First-principles data

formula; space group; system; functional; calculated bandgap [eV]; experiment
ordered CdS0.4Se0.6; No. 160; -1% (0001) biaxial strain; DFT-HSE06; 1.5; -
InAl7N5AsP2; No. 6; -; r2SCAN+D3(BJ)+SOC; 0.0; -
SrAu2Al3; No. 191; -; HSE12; 0.0; -
Pt4AsP6N; No. 1; -; DFT-HSE06; 0.5; -
B2NAs; No. 115; 2.5 GPa; QSGW; 1.0; -
ordered BaZr0.5Hf0.5O3; No. 225; -; evGW0@r2SCAN; 5.2; -
CaAgSb; No. 216; -; DFT-HSE06; 0.5; -
ordered Cd0.25Mg0.75O; No. 160; -; DFT-PBEsol; 1.1; -
ordered Hf0.5Ti0.5SeTe; No. 10; -; rVV10+SOC; 0.0; -
W2HfMoS8; No. 156; -; DFT (LDA); 0.0; -
delta-GaSe; No. 186; ε_[11-20] = -1%, uniaxial; evGW0@r2SCAN; 1.9; GaSe (P63mc): band gap 3.5 eV (film, 1 layer, 77 K, scanning tunnelling spectroscopy)
KRbLaBiSe4; No. 10; -; WC; 1.8; -
Ta2MoGa; No. 123; -; SG4; 0.0; -
Zn2SiO4; P-3m1; -; vdW-DF-cx; 2.6; Zn2SiO4 (willemite, R-3): band gap 5.4 eV
Fe2Ge; No. 194; -; HSE12; 0.0; -
LaAuTe2; No. 58; -; DFT-HSE06; 2.0; -